[r2SCAN] ordered Sc0.25In0.25Al0.5N in C2/m: lattice parameter a = 10.20 angstrom, lattice constant b = 3.061 angstrom, c = 5.257 angstrom, theoretical density = 5.537 g/cc, nearest-neighbor distance averaged over all atoms = 2.109 angstrom, β angle of the conventional unit cell = 99.81 degrees
[HSE06] ordered Cs0.5Rb0.5PbBr3 in P4/mmm: average volume per atom = 42.2 Å³ per atom
[HSE06] YZn2Zr(110) surface in Fm-3m, thickness t = 9.6 Å: DOS near EF (about ±0.2 eV) = 0.695 states/eV per atom
[HSE06] RbSbTe2(11-20) surface in R3m, thickness t = 8.9 Å: ionization potential = 4.40 eV
[r2SCAN] Cu7GaAl4 in P-1, neutral Cu-on-Al antisite (next to 4 Al and 8 Cu), 24-atom cell, from the pure elements (remark: doubtful): E_form = 0.06 eV
[r2SCAN+rVV10+SOC] RuS in P4/nmm, 2D form, 4 ML: work function φ = 4.83 eV
[B3PW91] F3HLi4 in Pm-3m, O_F center, sublattice concentration 1/12: total spin moment ms of the cell = 1 μ_B
[r2SCAN] Sr2Cu3O5 in Immm: lattice parameter a = 3.427 angstrom, lattice constant b = 3.918 angstrom, c = 18.51 angstrom, theoretical density = 5.958 g/cc, nearest-neighbor distance averaged over all atoms = 2.079 angstrom, average distance between O and its 2 nearest neighbours = 1.963 angstrom
[MACE-MPA-0 (machine-learned potential)] Cr3C2 in R-3c: Voigt–Reuss–Hill shear modulus = 105.7 GPa, polycrystalline Young's modulus (Hill) = 283.2 GPa, C11 = 391.9 GPa, C12 = 236.1 GPa, C13 = 231.3 GPa, C33 = 477.4 GPa [experimental value: Cr3C2 (Pnma): shear modulus = 182 GPa (polycrystal, ultrasonic interferometry); Cr3C2 (orthorhombic, Pnma): Young's modulus = 370 GPa]
[HSE06] AgCs4Li3Te8Ti2 in C2 (remark: doubtful: it includes the strain energy of another functional's geometry): Cs2Li2TiTe4–Cs2Ag2TiTe4 mixing energy (C222 endmembers as reference) = -0.592 meV per atom
[PET-MAD-S 1.6 (machine-learned potential)] SrAuAs in P63/mmc, (11-20) surface, 8.9 Å film: surface energy γ = 0.78 J m-2
[r2SCAN] Ba3Mg4Zn4 in I-42m: DOS near EF (about ±0.4 eV) = 0.785 states/eV per atom